Simulation summary

compound	space group	system	method	remark	result	experiment
wurtzite carborundum	-	+0.8% uniaxial strain along [1-100]	DFT (r2SCAN)	-	strain energy Es 1.024 meV atom⁻¹; σ_uniaxial (tensile > 0) 4.053 GPa	-
SrHg	Pm-3m, No. 221	-	DFT (PBEsol)	-	cell volume per atom 30.2 Å³ per atom	volume 30.16 Å³/atom (diffraction)
In4AlP4As	Imm2, No. 44	-	DFT (PBEsol)	doubtful	total (electronic + ionic) dielectric constant 13.8	-
Ba2OsH6	Fm-3m, No. 225	-	DFT (r2SCAN)	without LO-TO splitting	maximum zone-center phonon frequency (no LO-TO splitting) 1858 cm⁻¹	-